DFT results

Sr4Re6O19 (I23) was studied in r2SCAN, at 300 K with vibrations, where its V(300 K) from r2SCAN with phonon contributions equals 13.62 Å³ per atom.
Within r2SCAN, at 300 K with vibrations, BeAl31As32 (P-43m) is found to have a V(300 K) from r2SCAN with phonon contributions of 22.86 Å³ per atom.
NiZn2 (Pnma) was studied in r2SCAN, at 300 K with vibrations, where its V(300 K) from r2SCAN with phonon contributions equals 12.46 Å³ per atom.
Within r2SCAN, at 300 K with vibrations, HfCu3 (Pmmn) is found to have a V(300 K) from r2SCAN with phonon contributions of 14.04 Å³ per atom.
magnesium cobaltite (P2/m) was studied in r2SCAN, at 300 K with vibrations, where its V(300 K) from r2SCAN with phonon contributions equals 9.37 Å³ per atom.
Pt2TiO6 (P-31m) was studied in r2SCAN+rVV10, at 300 K with vibrations, where its V(300 K) from r2SCAN with phonon contributions equals 11.70 Å³ per atom.
Within r2SCAN+rVV10, at 300 K with vibrations, NaLi2P (Fm-3m) is found to have a V(300 K) from r2SCAN with phonon contributions of 15.47 Å³ per atom.
Sc2InS4 (Fd-3m) was studied in r2SCAN, at 300 K with vibrations, where its V(300 K) from r2SCAN with phonon contributions equals 22.96 Å³ per atom.
Within r2SCAN, at 300 K with vibrations, copper germanide (P63/mmc) is found to have a V(300 K) from r2SCAN with phonon contributions of 12.61 Å³ per atom.
Within r2SCAN, at 300 K with vibrations, Zn2SiO4 (R-3) is found to have a V(300 K) from r2SCAN with phonon contributions of 12.48 Å³ per atom. Experimentally, it has a volume of 12.42 Å³/atom (diffraction).
Within r2SCAN, at 300 K with vibrations, ScSbO4 (P2/c) is found to have a V(300 K) from r2SCAN with phonon contributions of 11.76 Å³ per atom.
Within r2SCAN, at 300 K with vibrations, MgCu9Sn2 (P-4m2) is found to have a V(300 K) from r2SCAN with phonon contributions of 14.09 Å³ per atom.
Within r2SCAN, at 300 K with vibrations, magnesium hafnate (R3c) is found to have a V(300 K) from r2SCAN with phonon contributions of 11.48 Å³ per atom.
Ni3CuGe6 (I4/mmm) was studied in r2SCAN, at 300 K with vibrations, where its V(300 K) from r2SCAN with phonon contributions equals 14.93 Å³ per atom.
Within r2SCAN, at 300 K with vibrations, Nd2CoGe2 (C2/m) is found to have a V(300 K) from r2SCAN with phonon contributions of 22.14 Å³ per atom.
Within r2SCAN, at 300 K with vibrations, zinc-blende ZnO is found to have a V(300 K) from r2SCAN with phonon contributions of 11.89 Å³ per atom. In the lab, ZnO (P63mc) shows a volume of 11.90 Å³/atom (293 K, diffraction).